{"formula": "monoclinic KO₃I", "sg": "P2₁/m", "xc": "vdW-DF2", "cell volume per atom [A^3/atom]": 20.7, "observed": "KO3I (P1): volume = 17.76 Å³/atom (diffraction)"}
{"formula": "cubic WCo₇", "sg": "Fm3̄m", "case": "+1% (001) biaxial strain", "xc": "EAM (force field)", "cell volume per atom [A^3/atom]": 11.9}
{"formula": "tetragonal PtCuAl₆", "sg": "P4/mmm", "xc": "EAM (force field)", "cell volume per atom [A^3/atom]": 15.3}
{"formula": "W2MoSe6", "sg": "P-6m2", "case": "+1.5% biaxial strain in the (0001) plane", "xc": "HSE06+D3", "cell volume per atom [A^3/atom]": 21.3}
{"formula": "rhombohedral PbHfS₃", "sg": "R3̄c", "xc": "r2SCAN", "cell volume per atom [A^3/atom]": 23.3, "observed": "PbHfS3 (Pnma): volume = 23.40 Å³/atom (diffraction)"}
{"formula": "cubic ScB₃N₄", "sg": "P4̄3m", "case": "ordered P4̄3m structure", "xc": "HSE06", "cell volume per atom [A^3/atom]": 7.7}
{"formula": "triclinic K₂MgZrSe₃S", "sg": "P1", "xc": "PET-OMat-S (machine-learned potential)", "cell volume per atom [A^3/atom]": 26.0}
{"formula": "monoclinic NbZr₂Te₃SSe₂", "sg": "Cm", "xc": "HSE06+D3(BJ)", "cell volume per atom [A^3/atom]": 24.1}
{"formula": "Ti4Ag3Au5", "sg": "I4mm", "case": "I4mm order with 30% unlike pairs", "xc": "r2SCAN", "cell volume per atom [A^3/atom]": 17.3}
{"formula": "MgZnO2", "sg": "C2/m", "case": "-1.5% biaxial strain in the (001) plane", "xc": "rigid-ion Morse (force field)", "cell volume per atom [A^3/atom]": 9.1}
{"formula": "monoclinic V₂SnPt₂Se₁₀", "sg": "Cm", "xc": "rVV10", "cell volume per atom [A^3/atom]": 22.8}
{"formula": "orthorhombic Li₄FeAs₂", "sg": "Immm", "xc": "PBEsol", "cell volume per atom [A^3/atom]": 22.3}
{"formula": "rhombohedral Sc₆WO₁₂", "sg": "R3̄", "case": "external pressure of 3 GPa", "xc": "PET-OMat-S+D3(BJ) (machine-learned potential)", "cell volume per atom [A^3/atom]": 11.3, "observed": "Sc6WO12 (R-3) at ambient pressure: volume = 11.64 Å³/atom (diffraction)"}
{"formula": "SrAu2Ga2", "sg": "P4/nmm", "xc": "PET-OMAD-S (machine-learned potential)", "cell volume per atom [A^3/atom]": 20.8}
{"formula": "tetragonal NaCa₂GaO₄", "sg": "I4̄2m", "xc": "optB88-vdW", "cell volume per atom [A^3/atom]": 14.8}
{"formula": "orthorhombic FeCoNi₆B₄", "sg": "Amm2", "xc": "r2SCAN", "cell volume per atom [A^3/atom]": 8.6}
{"formula": "rhombohedral Ba₄BiO₆", "sg": "R3̄c", "case": "-1.2% (101̄0) biaxial strain", "xc": "HSE06", "cell volume per atom [A^3/atom]": 18.8}
{"formula": "monoclinic Ga₃Al₂As₄Sb", "sg": "Cm", "xc": "r2SCAN", "cell volume per atom [A^3/atom]": 24.0}
{"formula": "Nb2MoWS8", "sg": "Pmm2", "xc": "r²SCAN+D3(BJ)", "cell volume per atom [A^3/atom]": 18.7}
{"formula": "orthorhombic Cd₂BiPS₆", "sg": "Cmc2₁", "xc": "SevenNet-0+D3(BJ) (machine-learned potential)", "cell volume per atom [A^3/atom]": 22.4}
{"formula": "tetragonal Hf₅RhRu₄", "sg": "P4/mmm", "xc": "r2SCAN", "cell volume per atom [A^3/atom]": 16.8}
{"formula": "PtPdGe2", "sg": "Pmn21", "case": "+0.75% biaxial strain in the (001) plane", "xc": "r2SCAN", "cell volume per atom [A^3/atom]": 16.4}
{"formula": "IrSn", "sg": "P21/c", "xc": "HSE12s", "cell volume per atom [A^3/atom]": 17.3, "observed": "IrSn (P63/mmc): volume = 19.05 Å³/atom (diffraction)"}
{"formula": "Nb5V2", "sg": "I4/mmm", "case": "-2.4% biaxial strain in the (001) plane", "xc": "r2SCAN", "cell volume per atom [A^3/atom]": 16.3}
{"formula": "cubic SiC₂N₄", "sg": "Pn3̄m", "case": "+2% (001) biaxial strain", "xc": "CHGNet 0.3.0 (machine-learned potential)", "cell volume per atom [A^3/atom]": 21.4}
{"formula": "LiS8", "sg": "Cm", "case": "at 1.5 GPa", "xc": "PBEsol", "cell volume per atom [A^3/atom]": 19.5}
{"formula": "trigonal NbZr₂SiC₄", "sg": "P3m1", "xc": "PBEsol", "cell volume per atom [A^3/atom]": 14.1}
{"formula": "Zn6SSeTe4", "sg": "Cm", "xc": "HSE06", "cell volume per atom [A^3/atom]": 27.5}
{"formula": "AuCd2SnBi", "sg": "P3m1", "xc": "MACE-MPA-0 (machine-learned potential)", "cell volume per atom [A^3/atom]": 27.4}
{"formula": "rock-salt HgO", "sg": "Fm-3m", "case": "started as rocksalt", "xc": "PBEsol", "cell volume per atom [A^3/atom]": 14.2, "observed": "HgO (Imm2): volume = 16.13 Å³/atom (diffraction)"}
{"formula": "cubic WInCl₆", "sg": "F4̄3m", "xc": "vdW-DF3-opt1", "cell volume per atom [A^3/atom]": 27.2}
{"formula": "trigonal La₃Y₂LuO₉", "sg": "P3m1", "case": "-1.5% (101̄0) biaxial strain", "xc": "r2SCAN", "cell volume per atom [A^3/atom]": 14.7}